Computed values

At the DFT-PBEsol level, rhombohedral AgCu2Ni (R3m) shows a V/N of 12.5 Å3/atom. At the EAM (force field) level, Fe2Co3Pt7Cu2 (P4mm) shows a c44 of 90.26 GPa, a polycrystalline Poisson's ratio ν (Hill average) of 0.373, a polycrystalline longitudinal sound velocity of 4.245 km s⁻¹, a polycrystalline transverse sound velocity of 1.908 km s⁻¹ and a Debye temperature from elastic wave velocities of 273.5 K. According to DFT-r2SCAN, monoclinic ordered GaP0.75Sb0.25 (Cm) has a V/N of 22.2 Å3/atom. According to DFT-PBEsol, rock salt NZr (Fm-3m) (-0.8% [110] uniaxial strain) has a V/N of 11.8 Å3/atom. Experiment gives unstrained NZr (Fm-3m) a volume of 11.99 Å³/atom (diffraction). According to DFT-PBE, tetragonal O2Pd (I41/amd) (-1.5% [001] uniaxial strain) has a mean ε_trans of 0.241 %. According to BLYP+SOC, rock-salt AlSb (Fm-3m) (at 0.5 GPa) (remark: doubtful: it includes the strain energy of another functional's geometry) has an enthalpy referenced to the hexagonal wurtzite (WZ) structure of 376.4 meV/atom. At the DFT-PBEsol level, tetragonal NbO6Pb2Zr (P4/mmm) ((001)-plane biaxial strain: -1%) shows a V/N of 13.5 Å3/atom. According to DFT-PBE, α-Sn (Fd-3m) has a V/N of 36.8 Å3/atom. Experiment gives Sn (Fd-3m) a volume of 34.19 Å³/atom (diffraction). At the DFT-r2SCAN level, cubic C3GeTa4 (P-43m) shows a V/N of 16.1 Å3/atom. According to PBE+D3, orthorhombic ordered GaP0.75As0.25 (Amm2) (at 6 gigapascals) has a calculated band gap of 1.26 eV. In experiments on GaP0.75As0.25 (alloy, F-43m), the band gap is 2.12 eV (300 K, indirect, single-crystal epitaxial film, optical measurement). According to MACE-MPA-0+D3(BJ) (machine-learned potential), NaLiY2S4 (P1) (Cm order) has an energy relative to the C2/m ordering of 21.34 meV/atom. At the DFT-PBEsol level, monoclinic CaHfRb2Se4 (C2/m) (+2.4% [100] uniaxial strain) shows a longest Rb bond length in the first coordination shell of 3.455 Å and a mean ε_trans of -0.579 %.